Computed values

- Bi2WO6 (Pca21): PBE+U formation energy -1.89 eV atom⁻¹ [lab value: formation enthalpy -1441 kJ/mol (oxide-melt solution calorimetry)]
- layered LiVO2 (R-3m): HSE06+D3 formation energy -2.63 eV atom⁻¹
- monoclinic KPb2Cl5 (potassium lead chloride) (P2_1/c): BLYP formation energy -1.48 eV atom⁻¹
- scheelite-type WBaO4 (I4_1/a): r2SCAN meta-GGA formation energy -2.84 eV atom⁻¹ [lab value: formation enthalpy -1703 kJ/mol (298 K)]
- FeB-type ThSi: HSE06+D3 formation energy -0.86 eV atom⁻¹ [lab value: formation enthalpy -30.6 kcal/mol, or -0.663 eV/atom (298 K)]
- perovskite ScNdO3: rVV10 formation energy -3.71 eV atom⁻¹
- monoclinic CrP4 (chromium phosphide) (C2/c): r2SCAN meta-GGA formation energy -0.31 eV atom⁻¹
- demicheleite-(Cl) (BiSCl) (Pnma): LAK formation energy -0.81 eV atom⁻¹ [lab value: formation enthalpy -207.5 kJ/mol (powder, 298 K, decomposition pressure measurements)]
- cubic perovskite CaCsCl3 (Pm-3m): revTPSS formation energy -2.37 eV atom⁻¹
- alpha-AlCe3: vdW-DF3-opt2 formation energy -0.13 eV atom⁻¹ [lab value: formation enthalpy -108 kJ/mol, or -0.2798 eV/atom (powder, 300 K, direct isoperibol calorimetry)]
- TiRh (P4/mmm): vdW-DF3-opt2 formation energy -0.75 eV atom⁻¹ [lab value: TiRh (phase not stated): formation enthalpy -143 kJ/mol (calorimetry at 1400 K, high-temperature mixing calorimetry)]
- Ba3P3O10Cl (Pca21): DFT (PBE) formation energy -2.70 eV atom⁻¹
- AlB2-type MnB2 (P6/mmm): LAK formation energy -0.28 eV atom⁻¹ [lab value: formation enthalpy -94.14 kJ/mol (298 K)]
- trigonal Cr2N (chromium nitride) (P-31m): HSE06 hybrid DFT formation energy -0.28 eV atom⁻¹ [lab value: formation enthalpy -25.6 kcal/mol (298 K)]
- Magnéli phase W10O29: r2SCAN meta-GGA formation energy -2.31 eV atom⁻¹ [lab value: formation enthalpy -16200 kJ/mol for W20O58 (monoclinic)]
- rock salt EuTe: RPBE formation energy -1.67 eV atom⁻¹ [lab value: formation enthalpy -389.9 kJ/mol (rock-salt, 298 K)]
- V2AlC MAX phase (P63/mmc): BLYP formation energy -0.48 eV atom⁻¹ [lab value: formation enthalpy -188 kJ/mol, or -0.488 eV per atom (give or take 0.037, at 298 K, from a reaction's equilibrium temperature)]
- beta-AuTi3 (Pm-3n), on the r2SCAN structure: RPA (remark: from hcp Ti) formation energy -0.32 eV atom⁻¹
- orthorhombic La2ZrS5 (lanthanum zirconium sulfide) (Pnma): DFT (PBEsol) formation energy -2.07 eV atom⁻¹
- GdScS3 (Pnma): r2SCAN+D4 formation energy -2.32 eV atom⁻¹
- orthorhombic BiMg2VO6 (bismuth magnesium vanadium oxide) (Pnma): PBE0 formation energy -2.35 eV atom⁻¹
- cuprostibite (Cu2Sb): revPBE+D3 formation energy 0.02 eV atom⁻¹ [lab value: formation enthalpy -12 kJ/mol (thermochemical compilation)]
- β-RuP4 (P-1): RPBE formation energy -0.42 eV atom⁻¹
- NiAs-type PbPt: rev-vdW-DF2 formation energy -0.20 eV atom⁻¹ [lab value: formation enthalpy -69.39 kJ/mol (high-temperature direct synthesis calorimetry)]
- zinc blende BeS: BEEF-vdW formation energy -1.08 eV atom⁻¹ [lab value: formation enthalpy -56.1 kcal/mol (298 K)]
- orthorhombic Zn2PN3 (Cmc2_1): HSEsol formation energy -0.58 eV atom⁻¹
- B33 PdZr: LAK formation energy -0.54 eV atom⁻¹ [lab value: PdZr (Cm): formation enthalpy -122.6 kJ/mol (high-temperature mixing calorimetry at 1400 K)]
- orthorhombic Tm2ZnS4 (thulium zinc sulfide) (Pnma): revTPSS formation energy -1.73 eV atom⁻¹
- monoclinic RbPb2Cl5 (rubidium lead chloride) (P2_1/c): MS2 formation energy -1.44 eV atom⁻¹
- B1 LaP: r2SCAN meta-GGA formation energy -1.82 eV atom⁻¹ [lab value: formation enthalpy -72.2 kcal/mol (NaCl type)]
- alpha-MoSi2 (I4/mmm): BLYP formation energy -0.12 eV atom⁻¹ [lab value: formation enthalpy -131.9 kJ/mol (298 K)]
- monoclinic Ga2S3: r2SCAN+D3 formation energy -0.82 eV atom⁻¹ [lab value: formation enthalpy -516 kJ/mol, or -1.07 eV/atom (298 K, thermochemical tables)]